DFT results

compound, space group, case, method, remark, result, observed
Li2TaNbO6, R3, -2% uniaxial strain along [0001], DFT (PBEsol), -, cell length a 5.168 angstrom; unit-cell edge length c 13.52 angstrom; D_calc 6.114 g/cm^3; mean nearest-neighbor separation 1.933 angstrom; smallest first-neighbour distance of lithium 2.034 angstrom; first-shell Li bond distance (max.) 2.275 angstrom, -
ordered MoS1.5Se0.5, No. 156, -, PBE+D3(BJ), -, computed lowest direct bandgap 1.329 eV, -
Ge1 Sc2 Se1 Te3, No. 44, +1.5% (100) biaxial strain, hybrid DFT (HSE06), -, computed band gap 0.97 eV, -
La4 O12 Si2 Zr1, No. 148, -2.4% (0001) biaxial strain, DFT (PBEsol), -, cell volume per atom 11.3 Å³/atom, -
Au1 Li7 O4, No. 166, -, DFT (PBEsol), -, computed lowest direct bandgap 2.692 eV, -
Ga2 La1 Lu1 S6, No. 123, -, SevenNet-l3i5 (machine-learned potential), -, cell volume per atom 20.7 Å³/atom, -
Al1 In1 Mg1 O4, No. 74, -2.25% (001) biaxial strain, r2SCAN+D3(BJ), -, CBM effective mass 0.33 m_e, -
InGa2PBi2, I-4m2, -1% uniaxial strain along [100], SevenNet-0 (machine-learned potential), -, cell volume per atom 30.1 Å³/atom, -
LiMnPO4, P-42c, -, LAK, doubtful: it includes the strain energy of another functional's geometry, energy relative to the I-4 ordering 5.924 meV/atom, -
S2 Te2 V1 W1, No. 156, -, DFT (PBE), -, net spin moment 0.12 μB/atom, -
ordered In0.5Ga0.25Al0.25N, No. 8, +2% (001) biaxial strain, GFN1-xTB (tight binding), -, cell volume per atom 15.1 Å³/atom, -
Pd1 Pt3 Si2, No. 38, "+2% equibiaxial strain in (010), other strain components zero", DFT (PBEsol), -, mean nearest-neighbor separation 2.443 angstrom; smallest first-neighbour distance of palladium 2.532 angstrom; first-shell Pd bond distance (max.) 2.913 angstrom, -
AlInN2, C2/m, -, SevenNet-0 (machine-learned potential), -, cell volume per atom 11.1 Å³/atom, -
Hg4SnGeSe8, C2, -, DFT (r2SCAN), -, cell volume per atom 28.1 Å³/atom, -
theta-Al2O3, -, -, HSE06@PBE, -, computed lowest direct bandgap 6.621 eV, Al2O3 (R-3c): band gap = 9.0 eV
ordered Sc0.5In0.25Al0.25N, No. 65, -, PET-OMat-S (machine-learned potential), -, cell volume per atom 11.2 Å³/atom, -